Simulation summary

At the r²SCAN+rVV10 level, In3HfF7 (space group No. 8) (remark: has imaginary modes; without LO-TO splitting) shows a top optical phonon of 586 cm⁻¹.
At the r²SCAN+rVV10 level, HgZnTe2 (space group No. 8) (at 300 kelvin) shows a lattice thermal conductivity within one 100 nm grain (a) of 0.54 W/(m K), a lattice thermal conductivity within one 100 nm grain (b) of 0.99 W/(m K) and a lattice thermal conductivity within one 100 nm grain (c) of 0.63 W/(m K).
At the r²SCAN+rVV10 level, RbK2Br3 (space group No. 164) shows a rms displacement at 298 K (Rb, c) of 0.167 Å, a rms displacement at 298 K (Rb, perpendicular to c) of 0.169 Å, a rms displacement at 298 K (K, c) of 0.168 Å, a rms displacement at 298 K (K, perpendicular to c) of 0.167 Å, a rms displacement at 298 K (Br, c) of 0.167 Å and a rms displacement at 298 K (Br, perpendicular to c) of 0.168 Å.
According to r2SCAN meta-GGA, SrSc2S4 (space group No. 62) has a percent change of axes for 1 percent of volume (a) of 0.40, a percent change of axes for 1 percent of volume (b) of 0.32 and a percent change of axes for 1 percent of volume (c) of 0.29.
According to r2SCAN meta-GGA, GaAsO4 (gallium(III) arsenate) (space group No. 20) (remark: signs depend on the cell's orientation) has a Pockels coefficient (r63) of 0.36 pm/V, a Pockels coefficient (r52) of 0.30 pm/V and a Pockels coefficient (r41) of -0.29 pm/V.
In the lab, LaCO (C2/m) shows a formation enthalpy of -1339 kJ/mol for La2O2C2 (CO equilibrium pressure over La2O3 + C). According to r2SCAN meta-GGA, LaCO (space group No. 12) has an energy of formation of -2.13 eV per atom.
According to r2SCAN meta-GGA, Na2ZnSiO4 (sodium zinc orthosilicate) (space group No. 33) has a largest longitudinal e of 0.06 C/m², a largest longitudinal d of 0.6 pC/N, a largest shear d of 1.3 pC/N, a size of hydrostatic d of 0.4 pC/N, a largest longitudinal g of 13.9 mV m/N and a largest thickness coupling k2 of 0.0 %.
At the r²SCAN+rVV10 and r²SCAN level, NH4BAsO4F (space group Cc) shows an electron Frohlich coupling of 2.44, an electron polaron binding of 190 meV, an electron polaron mass of 1.0 m_e and a mean longitudinal polar phonon of 76 meV.